Calculations on VOCl in Pmmn, #59 (under biaxial strain of -0.8% in the (001) plane) with LDA yield a net moment of 0.67 μB per atom.
Calculations on hcp Ni in P63/mmc (at 4.5 GPa) with LDA (VWN) yield a net moment of 0.59 μB per atom. In experiments on Ni (Fm-3m) at ambient pressure, the saturation moment per atom is 0.616 μB (near 0 K).
Calculations on Co4GeTi in P-6m2 with optB86b-vdW yield a net moment of 0.00 μB per atom.
Calculations on PtMn in P4/mmm (at 10 GPa, started as P4/mmm) with LAK yield a net moment of 2.24 μB per atom.
With r²SCAN, we obtain for CsKNiF4 in P4/mmm a net moment of 0.00 μB per atom.
Calculations on MnTiAsSb in P3m1 with LDA yield a net moment of 0.87 μB per atom.
With AM05, we obtain for FeNaO2 in C2/m, #12 (under biaxial strain of +2.4% in the (100) plane) a net moment of 0.00 μB per atom. In experiments on unstrained FeNaO2 (R-3m), the saturation moment per atom is 1.25 μB (in a saturating field, pulsed-field magnetization to 25 T).
With rev-vdW-DF2, we obtain for a 2D sheet of MnSiS3 (using the ZnSiS3 cell parameters) a net moment of 0.54 μB per atom.
Calculations on Cu2NiCo in P3m1, #156 (under biaxial strain of -0.8% in the (0001) plane) with PBE yield a net moment of 0.46 μB per atom.
With WC, we obtain for AgCo in P4/mmm, #123 (using the CoPt cell parameters) a net moment of 0.83 μB per atom.
With rev-vdW-DF2, we obtain for MoVO5 in P4/n, #85 (under biaxial strain of +1.2% in the (001) plane) a net moment of 0.09 μB per atom.
With WC, we obtain for VC in Fm-3m, #225 (using the TaC cell parameters) a net moment of 0.00 μB per atom.
Calculations on Ni6NbTa6C8 in P6/m, #175 with PBE yield a net moment of 0.00 μB per atom.
Calculations on Fe4WTeO12 in Cmmm (on the lattice of Fe4TeSeO12) with PBEsol yield a net moment of 0.25 μB per atom.
Calculations on NdGa in Cmcm (+2% biaxial strain in the (010) plane, other dimensions held) with PBE yield a net moment of 1.79 μB per atom.
With PBEsol, we obtain for MnTaB4 in P6_3mc, #186 (in the ferromagnetic phase) a net moment of 0.21 μB per atom.
Calculations on VTiO3 in R-3, #148 (under biaxial strain of -1% in the (0001) plane) with PBE (remark: not the ground state) yield a net moment of 0.26 μB per atom.
With PBE, we obtain for TmNaO2 in I4_1/amd, #141 (under biaxial strain of +3% in the (001) plane) a net moment of 0.50 μB per atom.
With PBE+U, we obtain for SbNiO2F2 in C2/c a net moment of 0.00 μB per atom.
With PBE, we obtain for Eu2CrMnSb4 in Imm2 (remark: doubtful) a net moment of 0.06 μB per atom.
Calculations on CoAg2Cu in P2/m (+1.6% biaxial strain in the (010) plane, other dimensions held) with PBEsol yield a net moment of 0.40 μB per atom.
With PBE, we obtain for B2 MnNi in Pm-3m, #221 a net moment of 2.16 μB per atom.
With PBEsol, we obtain for MnSeTe in P21/c (+2.4% uniaxial strain along [001], other dimensions held) a net moment of 0.34 μB per atom.
Calculations on Cu3Co in Pmmm, #47 (under biaxial strain of +2% in the (001) plane) with PBEsol yield a net moment of 0.38 μB per atom.
Calculations on ScGdTe2 in R-3m, #166 with PBE yield a net moment of 1.68 μB per atom.
Calculations on FeCeSi in P4/nmm, #129 with PBE yield a net moment of 0.00 μB per atom.
With PBE+U, we obtain for Cr7Ca4O16 in Fmm2, #42 a net moment of 0.00 μB per atom.
Calculations on Pd3Co3FeMn in Pmmm, #47 with optB88-vdW yield a net moment of 1.36 μB per atom.
Calculations on Bi12SnNi4 in Im-3, #204 with PBE yield a net moment of 0.00 μB per atom.
Calculations on MnS in P6_3/mmc, #194 (applied [1-100]–[0001] shear of +1.12%) with PBE yield a net moment of 0.00 μB per atom.
With PBE+U, we obtain for CrTa2VO8 in Cmmm a net moment of 0.00 μB per atom.
Calculations on MnAuSb in I-4m2, #119 with LDA yield a net moment of 0.00 μB per atom.